Calculated properties

| crystal | space group | case | theory | remark | result | expt. |
|---|---|---|---|---|---|---|
| ZnAl2SnAs4 | I-42m | - | r²SCAN | - | V/N 24.0 Å3/atom | - |
| monoclinic AlScO3 | P21/m | - | AM05 | - | computed band gap 4.37 eV | - |
| rhombohedral Sn9Si | R3m | (0001) biaxial strain, ε = +2% | HSE | - | electronic DOS in a window of about ±0.2 eV centered on the Fermi energy 0.042 states/eV per atom; total energy per atom referenced to zero strain 8.415 meV per atom; half-trace of the in-plane stress tensor (compression negative) 1.944 GPa | - |
| monoclinic iodine (I) | P2/c | (001) biaxial strain, ε = +2% | DFT-LDA | without LO-TO splitting | highest phonon wavenumber at q = 0 (without LO–TO splitting) 153 cm⁻¹ | unstrained I (Cmce): highest zone-centre phonon = 189.3 cm⁻¹ (Raman spectroscopy) |
| tetragonal VPdGa2 | P4/mmm | - | PET-OMat-S (machine-learned potential) | - | G_VRH 43.51 GPa; E_VRH 118.0 GPa; second-order elastic constant C11 226.2 GPa; second-order elastic constant C12 57.92 GPa; second-order elastic constant C13 122.3 GPa; second-order elastic constant C33 172.4 GPa | - |
| trigonal lithium hexafluoroplumbate (Li2PbF6) | P-31m | - | SevenNet-0 (machine-learned potential) | - | B_0 41 GPa | - |
| monoclinic PdGeS4 | P2/m | pressure: 8 GPa | HSE | - | computed band gap 0.00 eV | - |
| cubic CdPd2Cu | Fm-3m | - | HSE | - | lowest zone-center optical phonon frequency (negative if imaginary) 136.8 cm⁻¹ | - |
| cubic trivanadium silicide | - | uniaxially strained by +1.6% along [111], zero transverse strain | GGA-PBEsol | - | electronic DOS in a window of about ±0.2 eV centered on the Fermi energy 1.521 states/eV per atom; total energy per atom referenced to zero strain 2.521 meV per atom; uniaxial normal stress (compression negative) 4.324 GPa | - |
| hexagonal HfZr2MoN4 | P-6m2 | - | GGA-PBEsol | - | V/N 11.1 Å3/atom | - |
| orthorhombic Sc4PSb3 | Cmmm | - | r²SCAN | without LO-TO splitting | highest phonon wavenumber at q = 0 (without LO–TO splitting) 274 cm⁻¹ | - |
| Ba2SnO4 | Pbam | - | rigid-ion Morse (force field) | doubtful: it relaxed to a cell whose proportions differ from the given one's by over 8%; without LO-TO splitting | highest phonon wavenumber at q = 0 (without LO–TO splitting) 671 cm⁻¹ | - |